## Zr2CSi (space group Pmc21), (010) surface, 5.0 Å film
DFT (PBEsol) results
work function Φ: 4.10 eV

## Co$_2$Pd$_4$Si$_3$(010) surface (space group Amm2, no. 38), thickness t = 20.6 Å
r2SCAN meta-GGA results
net magnetization: 0.22 μB/atom

## Ge$_4$SiSn$_3$ (space group R3, no. 146)
optB86b-vdW results
remark: doubtful: it includes the strain energy of another functional's geometry
ΔH$_f$: 0.16 eV/atom

## InLi$_4$Na$_2$Sb (space group R$\bar{3}$m, no. 166), neutral vacancy on the In sublattice (VIn), 32-site supercell
PBE+D3 results
average DOS within approximately ±0.4 eV of the Fermi level: 0.286 states/eV per atom

## Se$_3$TeW$_2$ (space group P3m1, no. 156)
rev-vdW-DF2 results
V/N: 21.8 Å3/atom

## vacancy-ordered double perovskite Cl$_6$Cs$_2$Te (space group Fm$\bar{3}$m, no. 225)
r2SCAN+SOC results
V/N: 32.8 Å3/atom
experimental value: volume = 31.69 Å³/atom (diffraction)

## stage-1 C$_6$Li(10$\bar{1}$0) surface, thickness t = 7.5 Å
rSCAN results
work function Φ: 5.75 eV

## Pb$_2$Se$_3$Sn(11$\bar{2}$0) surface (space group P$\bar{3}$m1, no. 164), thickness t = 6.4 Å
r2SCAN meta-GGA results
surface energy per unit area: 0.54 J/m2